Calculated properties

[LDA] C₂₄H₁₂Cl₆ (P1̄, #2): electron effective mass = 2.06 m0
[LDA] Sc3CuO (P4/mbm): mean atomic volume = 15.1 Å^3/atom
[PET-OMat-S (machine-learned potential)] Pd₄Co₅ (I4/mmm, #139): formation enthalpy = 0.02 eV/atom
[GW (G₀W₀@r²SCAN)] ordered ScAgTe₁.₇₅Se₀.₂₅ (R3m, #160): calculated minimum vertical band gap = 1.339 eV
[r²SCAN+D3(BJ)] TiWS₂Se₂ (P3̄m1, #164), (0001) plane strained biaxially by +1%: strain perpendicular to the (0001) plane = -0.335 %
[r²SCAN+rVV10] CrSiS₃ (R3̄, #148) (remark: not the ground state): electron effective mass = 0.68 m0
[r2SCAN] W₂RuCu (P4/mmm, #123): c13 = 220.0 GPa, c33 = 399.5 GPa, c44 = 151.6 GPa, Poisson's ratio (Voigt–Reuss–Hill average) = 0.330
[EAM (force field)] Fe₇Al₂ (P3̄m1, #164): mean atomic volume = 12.4 Å^3/atom
[HSE06] In₂Se (indium(I) selenide) (C2/m, #12): calculated band gap = 0.00 eV
[r2SCAN] SnPtS4 (Imma): formation enthalpy = -0.49 eV/atom
[SevenNet-l3i5 (machine-learned potential)] Sn7C7Si2 (P3m1) (remark: doubtful: it relaxed to a cell whose proportions differ from the given one's by over 8%; without LO-TO splitting): maximum zone-center phonon frequency (no LO-TO splitting) = 1068 1/cm
[r2SCAN] MnNiGe (P6₃/mmc, #194) (remark: doubtful): mean atomic volume = 13.1 Å^3/atom
[HSE06] Fr₄AuBr₃ (Cmmm, #65): calculated band gap = 3.63 eV
[r2SCAN] V₂PtPdGa₂ (P6̄m2, #187) (remark: not the ground state; doubtful): N(E) within ~0.2 eV of EF = 0.797 states/eV per atom
[DD-r²SCANH] AuS₂Cl (C222₁, #20), uniaxially strained by -0.5% along [100]: calculated minimum vertical band gap = 2.031 eV, 50th-percentile optical transition energy = 3.586 eV
[r²SCAN+D3(BJ)] C6H12O2 (P-1) (remark: doubtful: the cell isn't fully relaxed): mean atomic volume = 8.2 Å^3/atom [expt.: volume 8.85 Å³/atom (150 K, diffraction)]